Calculated properties

orthorhombic Al1 As1 Ga2 P4 (space group Amm2, No. 38) by DFT (r2SCAN) (remark: doubtful: two programs disagree under PBEsol) -> unit-cell edge length c 10.39 Å
monoclinic Cu1 Na5 O4 (space group C2/m, No. 12) by DFT (r2SCAN) -> effective mass of electrons 1.42 m₀
trigonal Ba1 Bi2 La1 Pt2 (space group P$\bar{3}$m1, No. 164) by SevenNet-0 (machine-learned potential) -> shear modulus (VRH average) 12.95 GPa, Hill-averaged Young's modulus 35.78 GPa, elastic stiffness constant C$_{11}$ 91.73 GPa, elastic stiffness constant C$_{12}$ 63.57 GPa, elastic stiffness constant C$_{13}$ 44.66 GPa, elastic stiffness constant C$_{33}$ 41.53 GPa
tetragonal S1 Zr1 (space group P4/nmm, No. 129) by WC (remark: doubtful) -> average Fermi velocity 5.045 10⁵ m/s
orthorhombic B2 In1 Ti2 (space group Cmmm, No. 65) by r2SCAN+SOC -> DOS near E$_F$ (about ±0.2 eV) 0.374 states/eV per atom
Ba2SrSiCl2 (space group Immm) by rVV10 -> atomic volume 33.9 Å³/atom
rhombohedral ordered In$_{0.2}$Al$_{0.8}$As$_{0.8}$Sb$_{0.2}$ (space group R3m, No. 160) by PET-MAD-S 1.6+D3(BJ) (machine-learned potential) -> lowest Γ-point phonon frequency excluding acoustic modes (imaginary reported as negative) 39.58 1/cm, direction-averaged lattice contribution to the thermal conductivity at 300 K 24.33 W m-1 K-1, 300 K lattice thermal conductivity (LTC) transverse to the c axis 30.18 W m-1 K-1, phonon thermal conductivity along the c-axis at 300 K 12.63 W m-1 K-1, direction-averaged lattice contribution to the thermal conductivity at 300 K with every element isotopically pure 24.47 W m-1 K-1
tetragonal Al1 Cu1 Pd1 Zn1 (space group P4mm, No. 99) by DFT (r2SCAN) -> DOS near E$_F$ (about ±0.2 eV) 0.269 states/eV per atom, average Fermi velocity 10.26 10⁵ m/s, intraband plasma frequency ω$_p$ (isotropic average) 7.996 eV, basal-plane Drude plasma energy ħω_p 8.093 eV, ħω_p,c 7.797 eV, product of resistivity and electron mean free path, averaged over directions 8.656 10⁻¹⁶ Ω m²
zinc-blende MgSe (space group F-43m), +1.5% biaxial strain in the (111) plane by DFT (r2SCAN) -> energy relative to the unstrained structure 3.325 meV per atom, direction-averaged in-plane stress σ$_{ip}$ (positive for tension) 1.359 GPa
AgGaCl3Br (space group P1), -1% uniaxial strain along [100] by HISS -> atomic volume 32.9 Å³/atom
orthorhombic Cd2 Mg1 O3 (space group Immm, No. 71) by DFT (r2SCAN) -> formation energy from the elements -1.78 eV atom⁻¹
rhombohedral Cd1 O1 (space group R3m, No. 160) by r2SCANh -> calculated E$_{gap}$ 0.82 eV [experimental value: Cd1 O1 (Fm-3m): optical gap = 2.5 eV (direct)]
trigonal Al3 Pt1 Ti2 (space group P3m1, No. 156) by PET-OMat-S (machine-learned potential) -> atomic volume 16.4 Å³/atom
trigonal As1 Ga3 N2 (space group P3m1, No. 156), -2% equibiaxial strain in (10$\bar{1}$0) by HSEsol -> calculated E$_{gap}$ 0.00 eV
tetragonal Ag1 Al1 Se2 (space group P$\bar{4}$m2, No. 115), +2.4% equibiaxial strain in (001) by M06-SX -> calculated E$_{gap}$ 1.89 eV [experimental value: unstrained Ag1 Al1 Se2 (I-42d): band gap = 2.55 eV]
monoclinic Br2 Cd1 O2 Pb1 Sr1 (space group Cm, No. 8) by DFT (r2SCAN) -> calculated minimum direct band gap 3.267 eV
Ga3AlN3As (space group Pm), on the lattice of In3AlN3As by PET-MAD-S 1.6 (machine-learned potential) (remark: without LO-TO splitting) -> maximum zone-center phonon frequency (no LO-TO splitting) 633 1/cm
pyrophyllite dehydroxylate (Al$_2$Si$_4$O$_{11}$), +2.25% equibiaxial strain in (001) by rVV10 (remark: without LO-TO splitting) -> maximum zone-center phonon frequency (no LO-TO splitting) 1033 1/cm
cubic Ag1 H6 Ir1 K1 Rb1 (space group F$\bar{4}$3m, No. 216) by r2SCAN+SOC -> atomic volume 13.7 Å³/atom
tetragonal Cr2 V1 (space group I4/mmm, No. 139) by hybrid DFT (HSE06) -> calculated E$_{gap}$ 0.00 eV
tetragonal Ca1 Cl2 I2 Rb2 (space group I4/mmm, No. 139), biaxially strained by +2% in the (001) plane, cell otherwise fixed by hybrid DFT (HSE06) -> calculated E$_{gap}$ 5.08 eV
orthorhombic ordered Al$_{0.5}$In$_{0.25}$Ga$_{0.25}$N (space group Amm2, No. 38) by DFT (r2SCAN) -> formation energy from the elements -0.92 eV atom⁻¹
tetragonal Mn1 Na2 S4 Sn1 (space group I$\bar{4}$, No. 82) by DFT-PBEsol -> crystal density 2.925 g/cm³, mean nearest-neighbour (NN) spacing 2.465 Å, unit-cell edge length a 6.439 Å, unit-cell edge length c 9.526 Å, average of the 4 shortest interatomic distances from the S site 2.583 Å
Be3Cd5S8 (space group R3m) by DFT (r2SCAN) -> atomic volume 21.0 Å³/atom
monoclinic K2 Pt1 S1 Se1 (space group C2/c, No. 15) by DFT (LDA) -> atomic volume 23.8 Å³/atom
cubic Ga1 Ru2 Sc1 (space group Fm$\bar{3}$m, No. 225) by PBEsol+DMFT -> maximum long-time d-shell magnetic moment in the paramagnetic phase 0.151 μB, max. instantaneous d moment 1.470 μB, effective mass enhancement 1.188
monoclinic ordered Ba$_{0.5}$Sr$_{0.5}$LaAu$_2$Sn$_2$ (space group C2/m, No. 12) by hybrid DFT (HSE06) -> DOS near E$_F$ (about ±0.4 eV) 0.356 states/eV per atom
SnS2 (space group P21/c) by r2SCAN+D3(BJ) -> atomic volume 27.5 Å³/atom
KAgF2 (space group P63/mmc) by hybrid DFT (HSE06) -> calculated minimum direct band gap 4.064 eV
Cu3Au-type CrPt$_3$, -0.75% equibiaxial strain in (001) by DFT (LDA) -> atomic volume 13.9 Å³/atom [experimental value: unstrained CrPt3 (Pm-3m): volume = 14.52 Å³/atom (diffraction)]
TaPd2Pt (space group P4/mmm) by hybrid DFT (HSE06) -> calculated E$_{gap}$ 0.00 eV
rhombohedral Ba3 Mn2 O8 (space group R$\bar{3}$m, No. 166) by DFT-PBEsol -> atomic volume 15.1 Å³/atom [experimental value: volume = 15.53 Å³/atom (295 K, diffraction)]